DFT results

Q: What does PBE+D3(BJ) give for a sheet of Zn2PI?
A: The a-axis length is 4.040 angstrom, the average nearest-neighbor distance is 2.407 angstrom and the thickness between the outermost atoms is 3.813 angstrom.

Q: What does RPBE give for C1 Hf1 N2 Nb1 Zr1 [P4/mmm, No. 123] (1/1 superlattice)?
A: The density of states within about 0.4 eV of the Fermi energy is 0.334 states/eV per atom.

Task: estimate the PBE+D3(BJ) result for a sheet of SbBiSeTe2 (two layers, parallel, Te over Se) (remark: doubtful).
Answer: electron affinity (EA) 4.43 eV

Q: What does PBE give for calcite-type cadmium(II) carbonate (remark: doubtful: it includes the strain energy of another functional's geometry)?
A: The heat of formation is -1.37 eV atom⁻¹.
As measured, CdCO3 (R-3c) has a formation enthalpy of -750.6 kJ/mol (otavite, 298 K).

Q: What does PBEsol give for B2 Co1 Fe1 [Pmn2$_1$, No. 31]?
A: The density of states within about 0.4 eV of the Fermi energy is 0.683 states/eV per atom, the electron spin polarization in an energy window around E$_F$ is -49.04 % and the largest local spin magnetic moment μ$_{spin}$ is 1.231 μ_B.

Task: estimate the PBE+D3(BJ) result for silicon(IV) selenide (SiSe$_2$) [Ibam, No. 72].
Answer: volume per atom 26.8 Å³ per atom
Measurements on it find a volume of 28.25 Å³/atom (diffraction).

Task: estimate the LDA result for VCrMo2N4 [P-3m1] (2 + 2 superlattice) (remark: doubtful).
Answer: density of states within about 0.4 eV of the Fermi energy 0.581 states/eV per atom

Task: estimate the PBE result for an atomically thin sheet of ferrous iodide (FeI$_2$).
Answer: magnetic moment 1.33 Bohr magnetons per atom